DFT results

Crystal & Symmetry & Case & Method & Cell volume per atom [Å³/atom] & experiment \\
\hline
K2Zn3N2Te & P6/mmm & at 1 GPa & BLYP & 25.9 & - \\
Al3PAs2 & P3m1 & - & DFT (PBE) & 22.6 & - \\
NbPSe & Immm, #71 & uniaxial strain ∥ [010]: +2% & DFT (PBEsol) & 17.2 & unstrained NbPSe (Immm): volume 17.15 Å³/atom (diffraction) \\
cadmium nickel tungsten oxide (Cd$_{2}$NiWO$_{6}$) & R-3, #148 & - & PBE+U & 12.0 & - \\
strontium fluoride (SrF$_{2}$) & P4$_{2}$/mnm, #136 & - & PET-MAD-S 1.6+D3(BJ) (machine-learned potential) & 19.3 & SrF2 (Fm-3m): volume 15.54 Å³/atom (diffraction) \\
Nb$_{3}$RuCN$_{2}$ & I4mm, #107 & under 6 GPa pressure & DFT (PBE) & 11.6 & - \\
barium zinc arsenide (BaZn$_{2}$As$_{2}$) & Pnma, #62 & uniaxial strain ∥ [100]: +3% & PET-OMAD-S+D3(BJ) (machine-learned potential) & 21.8 & unstrained BaZn2As2 (Pnma): volume 23.19 Å³/atom (diffraction) \\
LaPbAlTiO6 & P42/mmc & - & MACE-MPA-0 (machine-learned potential) & 11.8 & - \\